{"compound": "InB3N4", "space_group": "P-6m2", "method": "PET-OMat-S (machine-learned potential)", "E_form [eV per atom]": 0.56}
{"compound": "BC2N", "space_group": "P222_1", "method": "vdW-DF2", "theoretical lowest direct band-gap energy E_dir [eV]": 2.616}
{"compound": "GaAl3Sb4", "space_group": "R3m", "system": "(0001) biaxial strain, ε = -0.75%", "method": "GGA-PBE", "unit-cell parameter a [Å]": 4.372, "cell parameter along the c axis [Å]": 43.28, "mass per unit volume [g/cm^3]": 4.433, "average distance from each atom to its closest neighbor [Å]": 2.684, "shortest Ga–neighbor distance in the first coordination shell [Å]": 2.683, "longest Ga–neighbour distance in the first coordination sphere [Å]": 2.689}
{"compound": "AgCu2In", "space_group": "F-43m", "system": "at 2 GPa", "method": "GGA-PBE", "DOS near EF (about ±0.2 eV) [states/eV per atom]": 0.273, "mean Fermi speed [10⁵ m/s]": 12.72}
{"compound": "In6P5As", "space_group": "Pmm2", "method": "GFN1-xTB (tight binding)", "remark": "without LO-TO splitting", "highest-frequency Γ mode without LO–TO splitting [cm^-1]": 348}
{"compound": "Fe4Ni", "space_group": "Fmmm", "method": "PET-OMat-S (machine-learned potential)", "E_form [eV per atom]": 0.00}
{"compound": "SnGe", "space_group": "F-43m", "method": "PET-OMAD-S (machine-learned potential)", "atomic volume [Å^3/atom]": 28.5}
{"compound": "In2CTe", "space_group": "R3m", "system": "uniaxial [0001] strain of -0.75%", "method": "GGA-PBE", "unit-cell parameter a [Å]": 4.005, "cell parameter along the c axis [Å]": 21.88, "mass per unit volume [g/cm^3]": 6.053, "average distance from each atom to its closest neighbor [Å]": 2.386, "shortest Te–neighbor distance in the first coordination shell [Å]": 2.823, "longest Te–neighbour distance in the first coordination sphere [Å]": 3.140}
{"compound": "ZnS", "space_group": "P63/mmc", "method": "GGA-PBEsol", "bulk modulus [GPa]": 98, "measured": "ZnS (sphalerite, F-43m): bulk modulus 76.9 GPa"}
{"compound": "GeSb2SeTe3", "space_group": "R3m", "method": "rVV10", "remark": "doubtful", "DOS near EF (about ±0.2 eV) [states/eV per atom]": 0.202}
{"compound": "CaMnBi2", "space_group": "P4/nmm", "system": "(110) biaxial strain, ε = -3%", "method": "PET-OMat-S (machine-learned potential)", "strain energy [meV/atom]": 11.70, "mean in-plane stress (negative in compression) [GPa]": -2.404}
{"compound": "Ba3ZrSn2O9", "space_group": "P4/mmm", "system": "(001) biaxial strain, ε = +2.4%", "method": "rigid-ion Morse (force field)", "strain energy [meV/atom]": 15.94, "mean in-plane stress (negative in compression) [GPa]": 7.063}
{"compound": "In3GaP4", "space_group": "P-43m", "system": "-3.6% uniaxial strain along [110]", "method": "GGA-PBEsol", "softest optical mode frequency at q = 0 (negative if unstable) [cm^-1]": 61.74}
{"compound": "Au3Cd", "space_group": "Fm-3m", "method": "r²SCAN", "DOS near EF (about ±0.2 eV) [states/eV per atom]": 0.265}
{"compound": "RuMo3Si8", "space_group": "Cmmm", "system": "uniaxial [010] strain of +1%", "method": "r²SCAN", "DOS near EF (about ±0.4 eV) [states/eV per atom]": 0.308}
{"compound": "Cd2MgSe3", "space_group": "P3m1", "method": "GGA-PBEsol", "theoretical band-gap energy [eV]": 0.95}
{"compound": "YGa2AlN4", "space_group": "Pm", "method": "PET-OMAD-S (machine-learned potential)", "atomic volume [Å^3/atom]": 12.6}
{"compound": "OsFeNi6", "space_group": "C2/m", "system": "+1.5% biaxial strain in the (001) plane", "method": "MACE-MPA-0 (machine-learned potential)", "strain energy [meV/atom]": 5.923, "mean in-plane stress (negative in compression) [GPa]": 5.312}
{"compound": "In2Ga2P3As", "space_group": "Pmm2", "method": "PBE+D3", "theoretical band-gap energy [eV]": 0.64}
{"compound": "Hf3IrSi4", "space_group": "Pm", "system": "with the lattice vectors of Ti3IrSi4", "method": "DFT-LDA", "DOS near EF (about ±0.2 eV) [states/eV per atom]": 0.360}
{"compound": "GaS", "system": "sheet, +6% uniaxial strain in its plane, at right angles to a shortest lattice vector, other dimensions held", "method": "PBE0@PBE", "theoretical band-gap energy [eV]": 3.14}
{"compound": "SiGe", "space_group": "Pmma", "system": "(010) biaxial strain, ε = -2%", "method": "GGA-PBE", "remark": "without LO-TO splitting", "highest-frequency Γ mode without LO–TO splitting [cm^-1]": 496, "measured": "Si0.5Ge0.5 (diamond-type random alloy, Fd-3m): highest zone-centre phonon 490 cm⁻¹ (film, 300 K, Raman scattering)"}
{"compound": "Sr3SnTi2O9", "space_group": "P-3m1", "method": "rigid-ion Morse (force field)", "softest optical mode frequency at q = 0 (negative if unstable) [cm^-1]": 115.9}
{"compound": "Nb3WO8", "space_group": "P2/m", "system": "uniaxial [010] strain of -1%", "method": "PET-MAD-S 1.6 (machine-learned potential)", "atomic volume [Å^3/atom]": 11.5}
{"compound": "InGaSb2", "space_group": "P3m1", "method": "GGA-PBEsol", "E_form [eV per atom]": -0.06}
{"compound": "InGa3Al2P6", "space_group": "Cm", "method": "GGA-PBEsol", "hole eff. mass (directional harmonic avg.) [m0]": 0.239}
{"compound": "LaFe5Sn", "space_group": "P63/mmc", "method": "GGA-PBE", "unit-cell parameter a [Å]": 5.034, "cell parameter along the c axis [Å]": 20.30}
{"compound": "1T-TiTe2", "space_group": "P-3m1", "system": "-1.6% biaxial strain in the (0001) plane", "method": "rev-vdW-DF2", "softest optical mode frequency at q = 0 (negative if unstable) [cm^-1]": 99.29}
{"compound": "t-hafnium dioxide", "system": "under 8 GPa pressure", "method": "GGA-PBEsol", "me* [m0]": 0.82}
{"compound": "NaBiSSe", "space_group": "I4_1md", "system": "(110) biaxial strain, ε = -1.5%", "method": "TPSS", "remark": "doubtful: the k-points may have missed a band edge, or a crossing of bands", "theoretical band-gap energy [eV]": 0.78}
{"compound": "TaWO4", "space_group": "P-42_1m", "system": "uniaxial [100] strain of +1.5%", "method": "r²SCAN", "atomic volume [Å^3/atom]": 11.6}
{"compound": "Mn2CoAu", "space_group": "P4/mmm", "system": "strained +5.4% in shear between [110] and [001]", "method": "GGA-PBEsol", "remark": "not the ground state", "magnetic moment [μ_B/atom]": 2.20}